At the HSE06 level, an In_Cd center (site 2 of 2) in BeCd3O4 (beryllium cadmium oxide) (Pmn21, No. 31) (1/12 substitution) (remark: doubtful: it includes the strain energy of another functional's geometry) shows a substitution energy E_sub of -0.51 eV.

According to r²SCAN, a Rh_Sn^0 center (7-fold site) in Rh-Sn compound Rh3Sn7 (Im-3m, No. 229) (40-site supercell) has a D(E) averaged from about 0.4 eV below to about 0.4 eV above EF of 0.364 states/eV per atom.

According to mBEEF, a Mo_Fe center in CaFeNiSi2 (calcium iron nickel silicide) (I-4m2, No. 119) (1/5 substitution) has a D(E) averaged from about 0.4 eV below to about 0.4 eV above EF of 0.465 states/eV per atom.

At the PBEsol level, the (110) surface of AuAgIn (I4mm) (9.0 Å film) shows a vacuum work function of 4.37 eV.

According to PBEsol, the (100) face of Ta-Mo compound TaMo3 (P4/nmm, No. 129) (9.5 Å thin film) has a surface formation energy of 3.76 J/m2.

According to LDA, a V_O^0 center (4-fold site) in Ag2In2GeO6 (C2/m, No. 12) (pure-element reservoirs, 33-atom supercell) (remark: doubtful: it includes the strain energy of another functional's geometry) has an E_f of 3.71 eV.

According to LDA, Rh substituting for Ag in chalcopyrite AgAlS2 (I-42d) (1 in 10) (remark: doubtful) has a theoretical largest Eg near the Fermi energy of 0.506 eV. Measurements on undoped AgAlS2 (chalcopyrite, I-42d) find a band gap of 3.13 eV.

At the MS1 level, a Ga_Zn center in AgCuZnSnTe4 (I-4, No. 82) (1/5 substitution) (remark: doubtful: it includes the strain energy of another functional's geometry) shows a substitution energy E_sub of 0.25 eV.

According to r²SCAN+SOC, Se substituting for O (3-fold site) in ZnMoO4 (P2/c) (1 in 32) has a theoretical largest Eg near the Fermi energy of 1.316 eV and a theoretical highest occupied to lowest unoccupied eigenvalue gap of 1.316 eV. Measurements on undoped ZnMoO4 (P2/c) find a band gap of 3.17 eV (powder, diffuse reflectance).

According to HSE06, the (11-20) face of La-In-Ga compound La4InGa3 (R-3m, No. 166) (5.3 Å thin film) (remark: doubtful: it includes the strain energy of another functional's geometry) has a surface formation energy of 0.85 J/m2.

At the MS-B86bl level, LiGaSe2 (P-4m2) shows a theoretical energy gap of 1.72 eV. As measured, LiGaSe2 (Pna21) has a band gap of 3.13 eV (295 K, optical transmittance).

According to r²SCAN, Pb substituting for In (site 2 of 3) in Ni6AuIn4Bi (P-6m2) (1 in 12) has a substitution energy E_sub of 0.46 eV.

According to MACE-MPA-0 (machine-learned potential), Re3CdGe2 (P6/mmm) has an elastic modulus C44 of 39.98 GPa, a Poisson's ratio (Voigt–Reuss–Hill average) of 0.336, a longitudinal sound speed in the polycrystalline material of 4.261 km s⁻¹, a transverse sound velocity vt of the polycrystalline aggregate of 2.117 km s⁻¹ and a θD from elastic constants of 268.9 K.

According to PBEsol, a film, in (10-11) orientation, of Ir-Rh-In compound IrRh2In4 (film thickness ~8 Å, plane indexed on the ordered lattice, Al replacing the outermost In atoms) has a vacuum work function of 4.22 eV.

At the LDA level, YMoN3 (yttrium molybdenum nitride) (Pmc21, No. 26) shows a hole effective mass (harmonic mean over directions) of 1.147 m0.

At the HSE06 level, the Ba-La compound BaLa3 (P4/mmm, No. 123) shows a D(E) averaged from about 0.2 eV below to about 0.2 eV above EF of 1.331 states/eV per atom and a mean Fermi speed of 3.285 10⁵ m/s.

At the r²SCAN+SOC level, the (100) face of Hg3Zn2Te5 (mercury zinc telluride) (I-4m2, No. 119) (8.9 Å thin film) (remark: doubtful: it includes the strain energy of another functional's geometry) shows a surface formation energy of 0.20 J/m2.

According to DD-r²SCANH, W substituting for Al in zinc-blende AlP (F-43m) (1 in 27) (remark: doubtful) has a theoretical largest Eg near the Fermi energy of 1.162 eV, a theoretical highest occupied to lowest unoccupied eigenvalue gap of 1.162 eV, a total spin moment per cell of 1 μ_B and a highest spin moment of any atom of 0.690 μ_B. Measurements on undoped AlP (F-43m) find a band gap of 2.42 eV (298 K).

According to v2-sregTM, the (11-20) face of HfZrC (hafnium zirconium carbide) (P3m1, No. 156) (4.9 Å thin film) has a vacuum work function of 3.35 eV.

According to r²SCAN+D3(BJ), a sheet of Zr3NbSe8 (R-3m) (1 layer) has a vacuum work function of 5.23 eV.

At the r²SCAN level, the (11-20) face of LiSrP (lithium strontium phosphide) (P-6m2, No. 187) (8.5 Å thin film) shows an ionization potential (IP) of 2.95 eV.

According to HSE06, the (10-10) face of Y-Ir-Bi compound YIrBi (P-62m, No. 189) (13.1 Å thin film) has a D(E) averaged from about 0.2 eV below to about 0.2 eV above EF of 0.460 states/eV per atom.

According to MS1, Zn substituting for Mn (site 2 of 2) in Rb2Mn3O4 (P-1) (1 in 12) (remark: not the ground state) has a theoretical highest occupied to lowest unoccupied eigenvalue gap of 0.072 eV.

According to PBEsol, Y2SSeH2 (P-3m1, No. 164) (remark: without LO-TO splitting) has a top zone-centre optical mode of 1174 cm⁻¹.